First-principles data

InSb (space group P3m1), neutral In vacancy, 36-atom cell by GGA-PBE (remark: doubtful: the moment doesn't fit the electron count, so bands are partly filled on this k-mesh) → calculated gap between filled and empty levels 0.000 eV
zinc-blende GaP (space group F-43m), (110) surface, 9.6 Å film by r²SCAN → ionization energy 5.56 eV; vs expt.: ionisation energy = 6.01 eV ((110) face)
TaSiC₂ (space group P3m1), substitutional N impurity at the C site (N_C) (next to 3 Si and 1 Ta), +4.5% biaxial strain in the (0001) plane (indexed on the ordered cell), 12.5% N doping by GGA-PBE → lattice constant a 3.365 Å, lattice constant c 5.320 Å, mean distance from the doped site to its 4 nearest neighbours 2.045 Å, change in volume per atom -1.509 %
TaWMo (space group Fmm2), (110) surface, 3.9 Å film by RPBE (remark: doubtful: it includes the strain energy of another functional's geometry) → surface energy 3.12 J/m2
In2AlAs3 (space group P3m1), (11-20) surface, 4.3 Å film by LDA (remark: doubtful: it includes the strain energy of another functional's geometry) → surface energy 0.57 J/m2
(100) monoclinic GaAlO₃ surface (space group C2/m), 17.7-Å-thick slab by HSE06@PBE → electron affinity 3.39 eV
(100) LaPd₂As₂ surface (space group I4/mmm), 8.5-Å-thick slab by RPBE → work function 3.71 eV
ordered Na₀.₇₅Li₀.₂₅Br₀.₇₅Cl₀.₂₅ (space group R3m) by GGA-PBE → mean electronic relative permittivity 2.346, long-wavelength refractive index (mean over directions) 1.532, birefringence (extraordinary less ordinary index) -0.001
Sb₂Se₂Te (space group R3m), nanosheet, 3-layer stack by HSE06@PBE (remark: doubtful) → ionization energy 4.36 eV
GeO₂ (germanium oxide) (space group C222₁), (110)-oriented surface, 4.4-Å-thick slab by PBE+D3(BJ) (remark: doubtful: it includes the strain energy of another functional's geometry) → surface energy 0.42 J/m2
Cs₆BiSb (space group P4/mmm) by GGA-PBE → energy of mixing from Cs3Sb and Cs3Bi in the Fm-3m structure 0.674 meV/atom
BaSrCuWO₆ (space group I4̄) by GGA-PBE → formation energy -2.25 eV/atom
Y₃ScAl₂N₆ (space group C2) by GGA-PBE → formation energy -1.33 eV/atom
Pa₄S₇O (space group P4̄3m) by HSE → largest spin moment on one atom 0.783 μB
Pb6S5Se (space group P2/m), In substituting for Pb (site 1 of 4), 1 in 12 by GGA-PBEsol → substitution energy 0.49 eV
(010) titania-II surface (space group Pbcn), 10.9-Å-thick slab by LDA → mean distance to the nearest neighbour 1.836 Å, distance between the film's outermost nuclei 9.690 Å, shortest distance between two atoms 1.790 Å